Task: estimate the HSE06+D3(BJ) result for Ta2Sn3Se10 (space group P-3m1, #164).
Answer: calculated energy gap 0.00 eV

Q: What does r²SCAN give for Cu6PNbS8 (space group P-4m2, #115)?
A: The average volume per atom is 21.6 A^3/atom.

Task: estimate the SG4 result for NbP2 (space group C2/m, #12) (under biaxial strain of -3% in the (010) plane).
Answer: average volume per atom 14.9 A^3/atom

Q: What does HSE06 give for CdZn4Se3Te2 (space group Cm)?
A: The conduction-band effective mass is 0.12 m0.

Q: What does PBEsol give for Hg3Zn4Te7 (space group R3m, #160) (ordered R3m structure with 43% unlike-atom pairs)?
A: The average volume per atom is 30.7 A^3/atom.

Q: What does optB88-vdW give for Se (space group Cmme, #67) (at p = 1.5 GPa)?
A: The average volume per atom is 28.3 A^3/atom.
In experiments on Se (P21/c) at ambient pressure, the volume is 29.81 Å³/atom (299 K, diffraction).

Task: estimate the HSE06 result for a nanosheet of GeBiSbTe4 (under an in-plane biaxial strain of +2.4%) (remark: doubtful).
Answer: E_vac − E_CBM 5.21 eV

Q: What does PBEsol give for PtAu2Cu4 (space group Cmmm, #65)?
A: The average volume per atom is 13.9 A^3/atom.

Q: What does PBEsol give for CrRhNi6 (space group Fmmm, #69)?
A: The average volume per atom is 10.9 A^3/atom.

Q: What does HSE06 give for MoCu3RuNi3 (space group Aem2) (remark: doubtful: it includes the strain energy of another functional's geometry)?
A: The relative energy vs. Pmm2 ordering is -63.05 meV atom⁻¹.

Task: estimate the HSE06@PBE result for Au3AsSe3 (space group R3c, #161).
Answer: calculated energy gap 1.65 eV

Q: What does AK13 give for orthorhombic MgSiN2 (space group Pna2_1, #33) (at p = 6 GPa)?
A: The calculated Eg^dir is 6.315 eV.
When MgSiN2 (Pna21) is measured, the smallest direct gap is 6.35 eV (film, optical transmittance).

Q: What does PBEsol give for KCrO2 (space group C2/m, #12)?
A: The largest on-site spin moment is 2.708 Bohr magnetons.

Q: What does optB86b-vdW give for MoFeGa (space group Imm2, #44) (magnetic moments in a 120° spiral)?
A: The magnetization M is 0.00 μB per atom.

Task: estimate the r²SCAN result for TlSe-type InGaTe2 (space group I4/mcm, #140).
Answer: unit-cell edge length a 8.536 Å, unit cell dimension c 6.786 Å, theoretical density 5.907 g cm⁻³ and nearest-neighbor distance averaged over all atoms 2.838 Å

Q: What does r²SCAN give for CaTiO3 (space group Amm2)?
A: The hole effective mass (harmonic mean over directions) is 1.258 m0.